Computed values

Within DFT-PBEsol, MgCdHgS$_3$ (magnesium cadmium mercury sulfide) (No. 20) is found to have a mean atomic volume of 24.2 Å³ per atom.
A15 Ti$_3$Ir (under uniaxial strain of +2% in the [001] direction) was studied in DFT-PBEsol, where its mean atomic volume equals 15.3 Å³ per atom. In the lab, unstrained Ti3Ir (Pm-3n) shows a volume of 15.71 Å³/atom (diffraction).
Within PBE+U, HgVF$_5$ (mercury vanadium fluoride) (No. 15) is found to have a total magnetic moment per atom of 0.00 μ_B/atom.
Within DFT-r2SCAN, W$_2$V$_2$CN$_3$ (No. 65) is found to have a density of 11.31 g/cm^3, a mean nearest-neighbour (NN) spacing of 2.087 Å, an a-axis lattice constant of 6.038 Å, a cell length b of 8.455 Å, a lattice constant c of 3.012 Å and a ⟨d$_{NN}$⟩ (W site, 6-fold coordination) of 2.127 Å.
MgMn$_2$Cl$_6$ (magnesium manganese chloride) (No. 12) was studied in DFT (LDA) (remark: not the ground state; doubtful), where its electron effective mass equals 1.86 mₑ.
the Zr-Ru-Rh compound Zr$_6$RuRh (No. 139) was studied in PBEsol+DMFT, where its computed E$_{gap}$ equals 0.00 eV.
ilmenite-type ZnSiO3 (R-3) (+1.2% uniaxial strain along [0001]) was studied in rigid-ion Morse (force field), where its mean atomic volume equals 9.1 Å³ per atom. Measurements on unstrained ZnSiO3 (C2/c) find a volume of 11.05 Å³/atom (diffraction).
Within PET-MAD-S 1.6 (machine-learned potential), the Cu-Cd compound Cu$_7$Cd (No. 225) (at a pressure of 10 GPa) is found to have a mean atomic volume of 11.7 Å³ per atom.
Within DFT-PBEsol, CrGe$_2$ (chromium germanide) (No. 180) (remark: doubtful: the gap is so narrow that the bands may be inverted) is found to have a directional harmonic mean hole mass ⟨1/m$_h$*⟩⁻¹ of 1.127 mₑ.
Within DFT-r2SCAN, Mg3Ag4Al (I4/mmm) (on the lattice of Mg3Pd4Al) is found to have a density of states within about 0.2 eV of the Fermi energy of 0.199 states/eV per atom.
Within SevenNet-l3i5+D3(BJ) (machine-learned potential), C$_{22}$H$_{18}$O$_2$ (No. 2) (at a pressure of 2 GPa) is found to have a mean atomic volume of 8.0 Å³ per atom. Measurements on C22H18O2 (P-1) at ambient pressure find a volume of 9.35 Å³/atom (100 K, diffraction).
ordered Sn$_{0.5}$Ge$_{0.5}$SSe (No. 8) was studied in PET-MAD-S 1.6+D3(BJ) (machine-learned potential), where its enthalpy of formation equals -0.36 eV/atom.
Within DFT-HSE06, MgPd5Al2 (I4/mmm) is found to have an enthalpy of formation of -0.96 eV/atom.
Within DFT-r2SCAN, CrC2 (P6/mmm) (on the lattice of CrB2) is found to have a density of states within about 0.2 eV of the Fermi energy of 0.368 states/eV per atom, a mean Fermi speed of 5.559 10⁵ m/s, a DOS spin polarization near E$_F$ of 9.04 % and a maximum spin magnetic moment on a single atom of 2.759 μ_B.
PdAuAl2 (Fm-3m) was studied in TM, where its mean atomic volume equals 14.9 Å³ per atom.
Within DFT (LDA), TlAuSe (thallium gold selenide) (No. 129) is found to have a mean atomic volume of 22.7 Å³ per atom.
cubic potassium hexachlorotellurate (lattice fixed to that of Rb$_2$TeCl$_6$) was studied in vdW-DF2, where its computed E$_g$ (direct) equals 2.451 eV.
LuYO$_4$ (lutetium yttrium oxide) (No. 8) was studied in HSE06+BSE (remark: doubtful), where its electron–hole binding energy of the lowest direct excitonic state equals 2.050 eV, its lowest bright exciton energy equals 3.862 eV and its n(589 nm) with excitonic effects equals 2.006.
Within HISS, BiIrTi₆ (Pm-3, cubic) (remark: without LO-TO splitting) is found to have a maximum zone-center phonon frequency (no LO-TO splitting) of 360 cm^-1.
Sc2MnTeO8 (Cmmm) (spins alternating (010) planes) was studied in TPSSh, where its optical absorption threshold at 10 per micron equals 3.222 eV, its reflectivity at 589 nm equals 16.18 %, its n(589 nm) equals 2.346, its optical extinction coefficient at a wavelength of 589 nm equals 0.000, its n(193 nm) equals 1.970 and its optical extinction coefficient at a wavelength of 193 nm equals 0.851.
Within DFT (LDA), Bi$_3$S$_4$ (bismuth sulfide) (No. 166) is found to have a density of states within about 0.2 eV of the Fermi energy of 0.381 states/eV per atom.
Ni3CoPt4 (C2/m) was studied in PET-OMat-S (machine-learned potential) (remark: without LO-TO splitting), where its maximum zone-center phonon frequency (no LO-TO splitting) equals 234 cm^-1.
the Mn-Fe-Pt-Ni compound MnFePtNi$_5$ (No. 38) (under uniaxial strain of +3% in the [100] direction) was studied in SCAN+rVV10, where its density of states within about 0.2 eV of the Fermi energy equals 0.426 states/eV per atom, its DOS spin polarization near E$_F$ equals -30.43 % and its maximum spin magnetic moment on a single atom equals 3.701 μ_B.
MgSn3O4 (I4mm) (+2.4% shear strain between [110] and [001]) was studied in rev-vdW-DF2, where its computed E$_g$ (direct) equals 1.726 eV.